Simulation summary

| crystal | space group | system | theory | result | measured |
|---|---|---|---|---|---|
| (01-11) trigonal Ni2In2Ga surface | P-3m1 | spin-paired calculation | r2SCAN | γ_surf 1.24 J/m^2 | - |
| (011) orthorhombic triiron boride surface | Pnma | - | RPBE | energy of nitrogen adsorption with the revised Perdew–Burke–Ernzerhof (RPBE) functional -0.34 eV | - |
| orthorhombic PbHfO3 (lead hafnate) | Pnma | - | r2SCAN | atomic volume 13.9 Å³ per atom | PbHfO3 (Pbam): volume = 14.12 Å³/atom (diffraction) |
| orthorhombic Mn2Ni3Ga | Immm | - | r2SCAN | atomic volume 12.2 Å³ per atom | - |
| tetragonal Ag15ZnTiP15N32 | I-4 | - | r2SCANh | magnetic moment 0.00 Bohr magnetons per atom | - |
| orthorhombic MgInPSe | Pmn21 | - | a search for surface states (r2SCAN+rVV10) | calculated energy range of the band gap covered by surface states 0.03 eV; calculated intrusion of filled surface bands into the bulk gap 0.03 eV; calculated energy depth to which empty surface states extend into the bandgap 0.00 eV | - |
| monoclinic AlGeAsO6 | Pc | - | G0W0 from r2SCAN | calculated G0W0 band gap 4.28 eV | - |
| Sr6Mo5O20(AsO4) | P-1 | - | r2SCAN | ΔEf -2.62 eV per atom | - |
| LiGeO2F | P21/m | - | r2SCAN+rVV10 | calculated direct band gap 3.22 eV | - |
| AuReN2 | P42/mmc | - | r2SCAN | magnetic moment 0.00 Bohr magnetons per atom | - |
| monoclinic InTe (indium monotelluride) | C2/m | - | r2SCAN | magnetic moment 0.00 Bohr magnetons per atom | - |
| Li6Bi7Te14 | R-3 | (0001) surface | r2SCAN+rVV10 | work function Φ 4.50 eV | - |
| monoclinic SiAs2O7 | P21 | - | r2SCAN | calculated bandgap energy 4.08 eV | - |
| cubic Ni6PtGe | Fm-3m | - | r2SCAN | atomic volume 11.5 Å³ per atom | - |
| V7SiO20 | P-1 | - | r2SCAN+U | ΔEf -2.27 eV per atom | - |
| triclinic Cu11MnSiO4(PO4)3 | P1 | - | r2SCANh | calculated density 5.12 g cm⁻³; signed distance to the hull of all other phases (positive above) 115 meV per atom | - |